First-principles data

Be2CO4 (I-42d, #122)
functional: PBE
theoretical density: 3.16 g/cm³
energy relative to the most stable decomposition products: 256 meV atom⁻¹
cohesive energy (E_coh): 5.86 eV/atom

Rb2TlAuS2 (C2/c)
functional: HSE06
theoretical minimum vertical gap between the valence and conduction bands: 2.55 eV

Tl2HgSb2Te5 (Cm, #8)
functional: r2SCAN+rVV10
theoretical density: 7.34 g/cm³
energy relative to the most stable decomposition products: 18 meV atom⁻¹
cohesive energy (E_coh): 2.56 eV/atom

CsI3 (Pnma)
functional: r2SCAN+rVV10
magnetization M: 0.0 Bohr magnetons per atom

Si2O3(SO4) (C2221, #20)
functional: HSE06
heat of formation: -2.2 eV/atom

U3ZrN4S2 (P-3m1, #164)
functional: r2SCAN
average volume per atom: 16 Å^3/atom

Cr3GeC (Cmcm, #63)
functional: r2SCAN
maximum on-site magnetic moment: 1.99 Bohr magnetons
magnetization: 0.00 T
magnitude of the spin polarisation of the Fermi-level density of states: 0.0 %
energy advantage of parallel spin alignment over the best alternative arrangement: -115 meV per magnetic atom

Ba2CuScO4 (P4/mmm, #123)
functional: r2SCAN
incompressibility: 97 GPa

LiBiTe2 (P-3m1, #164)
functional: rev-vdW-DF2
magnetization M: 0.0 Bohr magnetons per atom

KNiPO4·3H2O (P3)
functional: r2SCAN+U+rVV10
theoretical band gap: 4.6 eV

TlFeO3 (Pnma, #62)
functional: r2SCAN+U
average volume per atom: 11 Å^3/atom
observed: volume = 11.28 Å³/atom (diffraction)

CeMg6Zn3 (P6/mmm, #191)
functional: r2SCAN
heat of formation: 0.0 eV/atom